{"compound": "Ga2AlP3", "space_group": "P3m1", "method": "SCAN", "calculated direct band gap [eV]": 2.416}
{"compound": "Ge5Si9", "space_group": "Cm", "method": "revTPSS", "calculated direct band gap [eV]": 0.904}
{"compound": "spinel sodium wolframate", "system": "+2.4% (001) biaxial strain", "method": "DFT (r2SCAN)", "calculated direct band gap [eV]": 5.404}
{"compound": "ordered Ge0.25Si0.75O2", "space_group": "C2/m", "system": "pressurized to 6 GPa", "method": "PBE+D3(BJ)", "calculated direct band gap [eV]": 3.958}
{"compound": "Al2In2PAs2Sb", "space_group": "Pmm2", "method": "DFT (PBE)", "calculated direct band gap [eV]": 0.391}
{"compound": "In4Ga2P3As3", "space_group": "Cm", "system": "+1.8% shear deformation between [001] and [010]", "method": "HSE06+D3(BJ)", "calculated direct band gap [eV]": 0.999}
{"compound": "Na2ZnSnO4", "space_group": "C2221", "system": "on the lattice of Na2ZnGeO4", "method": "HSE06@PBE", "calculated direct band gap [eV]": 3.598}
{"compound": "chalcopyrite magnesium silicon nitride", "system": "pressurized to 2.5 GPa", "method": "DFT-LDA", "calculated direct band gap [eV]": 3.595, "experiment": "MgSiN2 (Pna21): smallest direct gap = 6.35 eV (film, optical transmittance)"}